DFT (PBEsol) gives the neutral vanadium vacancy in α-VBiPbO5 (supercell of 32 atoms) a net spin moment of the cell of 1 μB and a largest spin moment on one atom of 0.287 μB. hybrid DFT (HSE06) predicts that Zn6IrBa2 (space group P-3m1, no. 164) has a volume of 23.4 Å³ per atom. DFT (r2SCAN) gives SnInCdSr4Si (space group Cm, no. 8) a mean distance from Si to its 2 nearest neighbours of 2.733 Å and a mean distance from Sn to its 2 nearest neighbours of 2.962 Å. PET-OMat-S (machine-learned potential) predicts that Y on the Sr site in Pd7ScSr2P3 (space group I-4m2, no. 119) (substituted fraction x = 1/4) has a substitution energy of -0.75 eV. hybrid DFT (HSE06) gives the neutral Ra vacancy in PdRaO3 (space group P63mc, no. 186) (30-atom supercell, elemental reference states) (remark: doubtful: it includes the strain energy of another functional's geometry) a defect formation energy of 10.17 eV. HSE03 predicts that a SnPb4S4Te(11-20) slab (space group R3m, no. 160) (slab thickness = 6.3 Å) has an ionization potential of 4.70 eV. GFN1-xTB (tight binding) predicts that Ga4As2PBi (space group P-42m) has a bulk modulus of 51 GPa. r2SCAN+rVV10 gives the (010) surface of LiFeAl2O6 (space group C2/m) (4.2 Å film) (remark: not the ground state) an electron affinity of 5.36 eV. MACE-MPA-0 (machine-learned potential) predicts that a neutral H interstitial in BeP2 (space group P21/c) (24-atom cell, Be-rich) has a defect formation energy of 0.86 eV. hybrid DFT (HSE06) gives BeK4P2 (space group R-3m, no. 166) a volume of 32.3 Å³ per atom. Measurements on it find a volume of 32.36 Å³/atom (diffraction). DFT (r2SCAN) gives an Ir2Ba2BGe2(010) slab (space group C2/m, no. 12) (slab thickness = 8.6 Å) a mean distance to the nearest neighbour of 2.398 Å, a distance between the film's outermost nuclei of 6.910 Å and a shortest distance between two atoms of 1.935 Å. DFT (PBEsol) predicts that Ca on the Sn site in NiAs-type SnIr (4.17% Ca-doped) has a density of states within about 0.4 eV of the Fermi level of 0.469 states/eV per atom. DFT (PBEsol) predicts that the (010) surface of Li2PbO3 (space group C2/c) (4.6 Å film) has a surface energy of 1.52 J/m². DFT (PBEsol) predicts that the (11-20) surface of TlGeSbBr6 (space group P312) (14.3 Å film) (remark: doubtful: the cells may differ in a second way, such as a distortion that only some of them made, so their differences needn't come from the stated change) has a calculated smallest direct gap of 1.919 eV. GAM gives P on the S site in ordered In0.5Ga0.5S0.5Se0.5 (space group C2/m, no. 12) (substituted fraction x = 1/6) (remark: doubtful: it includes the strain energy of another functional's geometry) a substitution energy of 1.87 eV. SCAN+rVV10 predicts that Bi5SbSe2Te7 (space group P1, no. 1) has a calculated gap between filled and empty levels of 0.182 eV. DFT (r2SCAN) gives CuAlGe (space group F-43m) a volume of 15.8 Å³ per atom. DFT (r2SCAN) gives PdScP (space group P31m, no. 157) a lattice constant a of 6.600 Å and a lattice constant c of 3.780 Å. DFT (PBEsol) gives the (110) surface of RuFe2Al3 (space group P4/mmm) (6.2 Å film) a calculated band gap of 0.00 eV. HISS+SOC predicts that an AlLa2Si(010) slab (space group Amm2, no. 38) (slab thickness = 4.5 Å) (remark: doubtful) has a density of states within about 0.2 eV of the Fermi level of 0.962 states/eV per atom. DFT (PBEsol) predicts that a Ga2Au2Sb(0001) slab (space group P63/mmc, no. 194) (slab thickness = 6.4 Å) has a work function of 4.31 eV. DFT (r2SCAN) predicts that a neutral Sn vacancy in LiZrRhSn (space group F-43m) (32-atom cell, from the pure elements) has a defect formation energy of 4.90 eV. hybrid DFT (HSE06) predicts that AlPtTa (space group F-43m, no. 216) has a calculated band gap of 1.21 eV. hybrid DFT (HSE06) predicts that In2Ga5GeP2As6 (space group Amm2) (far pair) (remark: doubtful: it includes the strain energy of another functional's geometry) has an interaction energy of the pair (negative for attraction) of -0.178 eV. hybrid DFT (HSE06) predicts that the neutral Hf vacancy in NbHf4N5 (space group I4/m, no. 87) (30-atom supercell, elemental reference states) (remark: doubtful: it includes the strain energy of another functional's geometry) has a defect formation energy of 1.92 eV. DFT (PBEsol) gives a CrMo4Ta3(110) slab (space group P4/mmm, no. 123) (slab thickness = 6.7 Å) a surface energy of 3.06 J/m². DFT (r2SCAN) gives a ScS(11-20) slab (space group P63/mmc, no. 194) (slab thickness = 3.6 Å) a density of states within about 0.4 eV of the Fermi level of 0.601 states/eV per atom. DFT (PBEsol) gives AuIr3Y4 (space group P4/mmm, no. 123) a density of states within about 0.4 eV of the Fermi level of 0.502 states/eV per atom. HISS predicts that a neutral Sc vacancy (4-fold site) in Sc2I3 (space group C2/m) (30-atom cell) has a calculated widest gap near the Fermi level of 0.668 eV, a calculated gap between filled and empty levels of 0.668 eV, a net spin moment of the cell of 3 μB and a largest spin moment on one atom of 0.341 μB. hybrid DFT (HSE06) gives a sheet of Pb4O2SBr2 (space group C2/m) (2 layers) an ionization potential of 5.91 eV. hybrid DFT (HSE06) predicts that Sn2ZnO3 (space group Pmn21) has a calculated widest gap near the Fermi level of 1.612 eV and a calculated gap between filled and empty levels of 1.612 eV. DFT (r2SCAN) predicts that a Co8V(110) slab (space group I4/mmm, no. 139) (slab thickness = 5.2 Å) (remark: doubtful) has a density of states within about 0.2 eV of the Fermi level of 0.707 states/eV per atom, a spin polarisation near the Fermi level of -46.92 % and a largest spin moment on one atom of 1.887 μB.